Computed values

With DFT-PBEsol, we obtain for CdLaZnIn2 (space group I-4m2) an average volume per atom of 23.9 A^3/atom.
Calculations on cubic perovskite BaNbO3 (space group Pm-3m) with DFT-PBEsol yield an average volume per atom of 13.5 A^3/atom. In experiments on it, the volume is 13.18 Å³/atom (diffraction).
Calculations on FeCoNi2 (space group #123) (-2% biaxial strain in the (001) plane) with DFT-HSE06 yield an average volume per atom of 11.1 A^3/atom.
With DFT-PBEsol, we obtain for KLu2FeS6 (space group #148) an average volume per atom of 22.9 A^3/atom.